As measured, unstrained CuSiO3 (R-3) has a volume of 15.50 Å³/atom (diffraction). Calculations on copper metasilicate (CuSiO3) (Pmma, no. 51) ((001) in-plane biaxial strain of +0.5%) with rVV10 (remark: not the ground state) yield a volume of 12 A^3/atom.
Calculations on PbMgSnSe3 (Imm2) with mBEEF yield a volume of 26 A^3/atom.
With HISS, we obtain for BeZnGe2Bi4 (I-4, no. 82) a volume of 29 A^3/atom.
Calculations on In3GaP2Sb2 (C2, no. 5) ((100) in-plane biaxial strain of +2%) with GGA-PBEsol yield a volume of 29 A^3/atom.